Computed values

| compound | symmetry | case | method | remark | result | experiment |
|---|---|---|---|---|---|---|
| Co2PtPdO4 | P2/m | - | PET-MAD-S 1.6 (machine-learned potential) | without LO-TO splitting | highest optical phonon frequency at Γ 720 cm⁻¹ | - |
| BiMg | P-6m2 | -2% equibiaxial strain in (0001) | PET-OMAD-S (machine-learned potential) | without LO-TO splitting | highest optical phonon frequency at Γ 206 cm⁻¹ | - |
| ordered Hf0.4Zr0.4Ti0.2N | R-3m | -0.5% equibiaxial strain in (0001) | DFT-PBEsol | - | lattice parameter a 3.144 Å; cell length c 38.82 Å; calculated density 9.853 g/cm^3; ⟨d_NN⟩ 2.214 Å; shortest center-to-vertex distance in the N coordination polyhedron 2.174 Å; longest N bond length in the first coordination shell 2.289 Å | - |
| SnPbSSe | Pmm2 | applied [010]–[100] shear of +3% | SevenNet-l3i5 (machine-learned potential) | - | lowest optical phonon frequency at Γ (imaginary shown as negative) -25.80 cm⁻¹ | - |
| ordered W0.5Mo0.5O3 | P4/nmm | ordered P4/nmm structure with 100% unlike-atom pairs | DFT-PBEsol | - | average volume per atom 13.9 Å³/atom | - |
| HgPbSSe | P63mc | - | DFT-r2SCAN | - | hole effective mass (harmonic mean over directions) 1.426 m0 | - |
| trigonal tellurium | P3121 | -1% equibiaxial strain in (0001) | PBE+D3+SOC | - | lowest optical phonon frequency at Γ (imaginary shown as negative) 73.48 cm⁻¹ | - |
| HgCo3C | Pm-3m | - | DFT-PBE | - | density of states N(E) averaged over approximately E_F ± 0.2 eV 1.069 states/eV per atom; degree of spin polarisation around E_F -53.12 %; G_VRH 92.81 GPa; modulus of elasticity (Hill average) 242.9 GPa; single-crystal elastic constant C11 355.0 GPa; single-crystal elastic constant C12 139.5 GPa | - |
| ZrSiC2 | P3m1 | - | PET-OMat-S (machine-learned potential) | - | ΔE_f -0.04 eV/atom | - |
| PbZnTi4C2 | P-6m2 | - | MACE-MPA-0 (machine-learned potential) | - | lowest optical phonon frequency at Γ (imaginary shown as negative) 62.63 cm⁻¹ | - |
| MoNbTa2P4 | P3m1 | - | DFT-r2SCAN | - | density of states N(E) averaged over approximately E_F ± 0.2 eV 0.299 states/eV per atom | - |
| TiCrCuS4 | Imma | -0.5% equibiaxial strain in (100) | MACE-MPA-0 (machine-learned potential) | - | average volume per atom 17.7 Å³/atom | - |
| PtSn2Se6 | P-3m1 | - | PET-MAD-S 1.6+D3(BJ) (machine-learned potential) | - | average volume per atom 24.3 Å³/atom | - |
| cubic sodium niobate | - | - | DFT (LDA) | - | average volume per atom 12.0 Å³/atom | volume 12.24 Å³/atom (diffraction) |
| Ti11MgSi8 | P4/m | -0.8% equibiaxial strain in (001) | WC | - | density of states N(E) averaged over approximately E_F ± 0.4 eV 0.750 states/eV per atom | - |
| MnCaTe2 | C2/m | - | DFT-r2SCAN | doubtful: it includes the strain energy of another functional's geometry | ΔE_f -1.18 eV/atom | - |